Calculated properties

Within SCAN, a (010)-oriented Al2 Ge1 O7 Si1 surface (No. 8) (11.8 Å film) is found to have an IP of 7.40 eV.

Within PBE, a (0001)-oriented hcp Pd surface (No. 194) (13.9 Å film) is found to have a vacuum work function of 5.29 eV. Experimentally, Pd (Fm-3m) has a work function of 4.99 eV (value at 0 K, vacuum thermionic emission).

Within PBE+D3(BJ), a sheet of As1 Ge5 P5 Si1 (No. 8) (2 layers) (remark: doubtful) is found to have a CBM depth below vacuum of 4.30 eV.

A neutral Se-on-Sn antisite (next to 6 Se) in Sn2SSe3 (P3m1) (24-atom cell) was studied in PBE0@PBE, where its computed maximum gap around the Fermi energy equals 1.856 eV and its computed highest occupied to lowest unoccupied eigenvalue gap equals 1.856 eV.

Al2 Ga1 In1 Sb4 (No. 111) was studied in PBEsol, where its hole effective mass mh* harmonically averaged over directions equals 0.089 m_e, its GH equals 26.79 GPa, its E_VRH equals 68.28 GPa, its maximum zone-centre phonon frequency ω_max of the modelled cell equals 315.3 cm^-1, its ΔH_mix relative to Al3InSb4 (P-43m) and InGa3Sb4 (P-43m) equals 2.265 meV atom⁻¹ and its isotropic Poisson ratio (VRH) equals 0.275.

Within HSEsol, a sheet of ordered BiBr0.5I2.5 (No. 8) (2 layers) is found to have a computed band-gap energy of 3.02 eV.

Within r2SCAN, Ta substituting for Mo in Sr2ZnMoO6 (I4/m) (1 in 4) is found to have a substitutional energy of -1.38 eV.

Within r2SCAN, aluminum-site germanium in cubic Laves phase YAl2 (1 in 16) is found to have a density of electronic states g(E) within roughly 0.4 eV on either side of the Fermi level of 0.420 states/eV per atom.

rutile IrO2 was studied in PBE, where its cell volume per atom equals 11.0 Å3/atom. In experiments on it, the volume is 10.68 Å³/atom (diffraction).

Within MACE-MPA-0 (machine-learned potential), Ga8P6AsSb (Cm) is found to have a GH of 39.29 GPa, an E_VRH of 100.1 GPa and a maximum zone-centre phonon frequency ω_max of the modelled cell of 358.7 cm^-1.

Hf6CoBi2 (P-62m) was studied in PBE, where its lattice parameter a equals 7.858 Å, its cell length c equals 3.622 Å, its density ρ equals 13.27 g/cm3, its mean nearest-neighbor separation equals 2.834 Å and its average distance from Co to its 6 nearest neighbors equals 2.581 Å. Measurements on Hf6CoBi2 (P-62m) find a = 7.778, c = 3.626 Å (polycrystal, powder XRD).

gamma-Y2Si2O7 was studied in rev-vdW-DF2, where its computed band-gap energy equals 4.96 eV.

Within AM05, a neutral Si vacancy (next to 3 Ge, 5 Mo and 2 Si) in Mo3GeSi5 (Fmm2) (27-atom cell) is found to have a density of electronic states g(E) within roughly 0.4 eV on either side of the Fermi level of 0.403 states/eV per atom.

Ge2 O8 Si1 Sn1 (No. 47) was studied in PBEsol, where its average distance from Sn to its 6 nearest neighbors equals 2.010 Å.

Bi2 Gd1 I1 O4 (No. 123) was studied in PBEsol, where its cell volume per atom equals 18.2 Å3/atom. Experimentally, it has a volume of 18.45 Å³/atom (diffraction).

Within PBEsol, In3NPSb (P3m1) is found to have a density of electronic states g(E) within roughly 0.2 eV on either side of the Fermi level of 0.195 states/eV per atom, a GH of 22.02 GPa, an E_VRH of 59.11 GPa, an elastic stiffness c11 of 91.87 GPa, an elastic stiffness c12 of 44.58 GPa and an elastic stiffness c13 of 42.75 GPa.

Within PBE, a sheet of Ge1 Sb2 Se2 Te2 is found to have a computed band-gap energy of 0.58 eV.

Within LDA, the neutral carbon vacancy in C1 Ge3 Si2 (No. 156) (24-atom cell, from the pure elements) (remark: doubtful: it includes the strain energy of another functional's geometry) is found to have a defect formation energy of -2.34 eV.

A sheet of C1 Pb1 S1 Si1 (No. 160) (2 layers) was studied in PBE+D3(BJ), where its mean nearest-neighbor separation equals 2.034 Å, its separation of the outermost nuclei along the surface normal equals 11.85 Å and its average layer spacing d_avg equals 7.886 Å.

a (0001)-oriented hcp Au surface (17.1 Å film) was studied in PBE, where its vacuum work function equals 5.19 eV. Experimentally, Au (Fm-3m) has a work function of 5.1 eV (approximate).

Within r²SCAN+D3(BJ), a neutral sulfur interstitial in Mo1 S4 Ti1 (No. 187) (24-atom cell) is found to have a maximum host-atom displacement of 1.032 Å.

Within GFN1-xTB (tight binding), Mo2 S7 Te1 W2 (No. 156) (remark: doubtful: it relaxed to a cell whose proportions differ from the given one's by over 8%) is found to have a computed maximum gap around the Fermi energy of 0.552 eV and a computed highest occupied to lowest unoccupied eigenvalue gap of 0.552 eV.

A neutral P-on-Ga antisite (site 3 of 6) in Ga3PAs2 (P3m1) (36-atom cell, from the pure elements) was studied in PET-OMat-S (machine-learned potential), where its defect formation energy equals 2.34 eV.

Within PBEsol, a (110)-oriented Al2 Co1 Ir1 surface (No. 225) (4.1 Å film) is found to have a vacuum work function of 4.91 eV.

MoRuP (P-62m) was studied in PET-OMat-S (machine-learned potential), where its cell volume per atom equals 13.7 Å3/atom.

Within PBE+D3(BJ), the neutral tungsten vacancy (next to 3 S and 3 Se) in ordered WS1.5Se0.5 (No. 164) (36-atom cell) is found to have a computed highest occupied to lowest unoccupied eigenvalue gap of 0.000 eV.

Within optB88-vdW, PdPtSTe (R3m) is found to have a density of electronic states g(E) within roughly 0.2 eV on either side of the Fermi level of 0.606 states/eV per atom and a mean Fermi speed of 5.624 10⁵ m/s.

The (110) surface of CsRb (Pm-3m) (8.1 Å film) was studied in LDA, where its density of electronic states g(E) within roughly 0.2 eV on either side of the Fermi level equals 0.890 states/eV per atom.

a (110)-oriented L10 CoPt surface (No. 123) (9.5 Å film) was studied in rVV10, where its vacuum work function equals 5.32 eV.

Within RPBE, a neutral Cu vacancy (next to 3 P) in Cu3P (P-3c1) (24-atom cell, P-rich) (remark: doubtful: it includes the strain energy of another functional's geometry) is found to have a defect formation energy of 0.08 eV.

F4 Ga1 K1 (No. 119) was studied in PET-MAD-S 1.6 (machine-learned potential) (remark: without LO-TO splitting), where its highest-frequency Γ mode without LO–TO splitting equals 626 cm^-1.

Within PBE, the neutral scandium vacancy (site 2 of 3) in N4 P1 Sc5 (No. 166) (30-atom cell, from the pure elements) is found to have a defect formation energy of 5.87 eV.